NaGaH4 (Cmcm): calculated and measured properties

Volume: calculated: PET-MAD-S 1.6+D3(BJ) (machine-learned potential) 12.69 Å³/atom; DFT-PBEsol 12.79 Å³/atom; optB88-vdW 12.94 Å³/atom; r2SCAN+rVV10 12.63 Å³/atom; DFT (LDA) 11.82 Å³/atom; DFT-PBE 13.64 Å³/atom; DFT (r2SCAN) 12.99 Å³/atom; r2SCAN+D3(BJ) 12.54 Å³/atom; r2SCANh 13 Å³/atom; GAM 14.22 Å³/atom | lab: 13.32 Å³/atom (diffraction)